Simulation summary

formula, space group, case, observed, functional, remark, result
cubic VFe (110), Pm3̄m, 10.2 Å thick, -, DFT (PBE), doubtful, work function 4.5 eV
Cs2SiCl2F4, I4/mmm, -, -, DFT-LDA, -, mean atomic volume 20 Å^3/atom
Zn4TiSiO8, F-43m, -, -, rigid-ion Morse (force field), -, incompressibility 175 GPa
ferroelectric lithium niobate, R3c, "neutral Li vacancy, supercell of 40 atoms", -, DFT-LDA, -, total spin moment ms of the cell 1 μ_B; maximum site-projected spin moment 0.106 μ_B
orthorhombic IrCuAl₂ (110), Cmme, 10.8 Å thick, -, rev-vdW-DF2, -, work function 5.0 eV
NbWS₂Se₂, -, "two-dimensional crystal, biaxially strained in-plane by +1.6%", -, DFT (PBE), -, "near-Fermi-level density of states (DOS, window half-width ≈ 0.4 eV) 0.452 states/eV per atom"
trigonal CsAu₃S₂, P3̄m1, -, -, GW (G₀W₀@PBE), -, calculated VBM–CBM gap 3.3 eV
TaSe2, P63/mmc, "S substituting for Se, 1 in 16", -, PBE+D3(BJ), -, unit-cell parameter a 3.415 Å; c-axis lattice parameter 12.63 Å; average distance from the dopant site to its 3 nearest neighbors 2.455 Å; relative change in volume per atom -0.659 %
inverse perovskite Sr₃PbO, -, -, volume 27.32 Å³/atom (diffraction), PBE+D3(BJ), -, mean atomic volume 27 Å^3/atom
monoclinic BST50, Cm, "neutral O vacancy (site 3 of 4), supercell of 30 atoms", -, DFT-LDA, -, average outward movement of the atoms coordinating the defect site 0.092 Å; largest displacement magnitude among host-lattice atoms 0.145 Å
trigonal Hf₂ZrC₃, P3̄m1, "Cl on the C site (next to 3 Hf and 3 Zr), on 1 of 12 sublattice sites", -, DFT (PBEsol), -, "near-Fermi-level density of states (DOS, window half-width ≈ 0.4 eV) 0.187 states/eV per atom"
1T-TiSe2, P-3m1, -, volume 21.60 Å³/atom (diffraction), PBE+D3(BJ), -, mean atomic volume 20 Å^3/atom